DFT results

## silver subfluoride (Ag2F) [P-3m1]
r2SCAN results
modulus of rigidity (G): 22 GPa
Young's modulus of elasticity: 61 GPa

## monoclinic InTeI [P21/c], Zn_{In}
the study of a defect (r2SCAN+rVV10, against HSE06's band edges, with one trapped carrier's self-interaction removed) results
defect formation energy at mid-gap under the most favorable growth conditions: 0.57 eV
acceptor-related photoluminescence band maximum ħω_max: 0.67 eV
defect capture barrier Eb (classical): 0.11 eV

## monoclinic MgUHf22O24N16 [Pm]
r2SCANh results
decomposition energy (negative if stable): 50 meV atom⁻¹

## orthorhombic Mn6Si5 [Ibam]
r2SCAN results
modulus of rigidity (G): 94 GPa
Young's modulus of elasticity: 235 GPa

## orthorhombic KNaCdTe2 [Cmc21]
r2SCAN+rVV10 results
enthalpy of formation: -0.99 eV/atom

## monoclinic TiO2 [C2/m]
HSE06 results
theoretical energy gap: 3.64 eV
measured: TiO2 (phase not stated): band gap 3.05 eV (at T above 800 K)

## orthorhombic BaAg2SnS4 [I222]
r2SCAN+rVV10 results
theoretical energy gap: 0.72 eV
measured: band gap 1.77 eV (powder, UV-Vis-NIR diffuse reflectance)

## orthorhombic Al2Te2S [Imm2]
HSE06 results
theoretical energy gap: 3.11 eV

## ScCuGe [P-62m], (11-21) surface
r2SCAN results
surface formation energy: 1.48 J m⁻²

## cubic Na2CuSbTe3 [P213]
r2SCAN+rVV10 results
mass per unit volume: 4.85 g/cm3
decomposition energy (negative if stable): 66 meV atom⁻¹
cohesive energy: 2.88 eV/atom

## tetragonal Zr3MoSi4O16 [P-4m2], spin-unpolarized
r2SCAN results
volume per atom: 10.8 A^3/atom

## Mg30SnSe32 [Amm2]
r2SCAN+rVV10 results
enthalpy of formation: -1.40 eV/atom